According to DFT-LDA, chalcopyrite BeGeN2 has a bulk modulus of 213 GPa.
When BaSi2 (orthorhombic, Pnma) is measured, the highest zone-centre phonon is 486 cm⁻¹ (film, Raman microscopy). According to DFT (PBEsol), orthorhombic BaSi2 ((010) in-plane biaxial strain of -1.6%) (remark: without LO-TO splitting) has a top optical phonon of 490 cm⁻¹.
According to DFT (PBEsol), Ba2Nb2O7 (C2/m, No. 12) (4 GPa) (remark: without LO-TO splitting) has a top optical phonon of 865 cm⁻¹.
At the DFT (PBEsol) level, LiSc2O3H (Immm, No. 71) shows a hole mass (harmonic mean over directions) of 0.688 m_e, a shear modulus (Hill average) of 109.5 GPa, a Young's modulus (Hill average) of 269.8 GPa, a Poisson's ratio (Hill average) of 0.232 and a longitudinal speed of sound in a polycrystal of 8.800 km/s.
At the r2SCAN+D3(BJ)-ATM level, Cu2Al2SeSTe2 (C2, No. 5) shows a hole mass (harmonic mean over directions) of 0.398 m_e.
According to HSE12s, PdCu4 (I4/m, No. 87) (+2.25% [001] uniaxial strain) has a density of states within about 0.2 eV of the Fermi level of 0.235 states/eV per atom, an energy relative to the unstrained cell of 1.237 meV/atom and a uniaxial stress, positive in tension of 1.544 GPa.
According to HSE06 hybrid DFT, HfFe5 (F-43m, No. 216) (2.5 GPa) has a volume of 13.6 Å³ per atom.
According to r2SCAN meta-GGA, Ti6GaN (R-3, No. 148) has a resistivity at 300 K of 85.9 μΩ cm.
According to rVV10, LaSiAl (P6_3/mmc, No. 194) (in the LaGaAl lattice) (remark: doubtful) has a density of states within about 0.2 eV of the Fermi level of 0.355 states/eV per atom.
At the HSE06 hybrid DFT level, Cu3ScS4 (Cmmm, No. 65) shows a calculated band gap of 0.00 eV.
When unstrained ZrN (Fm-3m) is measured, the electron–phonon coupling constant is 0.67. When unstrained ZrN (fcc, Fm-3m) is measured, the resistivity is 21 μΩ cm. When unstrained ZrN (rock-salt, Fm-3m) is measured, the resistivity is 13.6 μΩ cm (bulk, approximate). At the DFT (PBEsol) level, rock-salt ZrN (+2.4% [001] uniaxial strain) shows a resistivity from phonons at 300 K (in the basal plane) of 11.31 μΩ cm, a resistivity from phonons at 300 K (along c) of 15.06 μΩ cm, an electron-phonon coupling constant λ of 0.736 and an electrons' mean free path at 300 K of 5.577 nm.
According to DFT (PBEsol), CSi2 (Imm2, No. 44) has a volume of 12.8 Å³ per atom.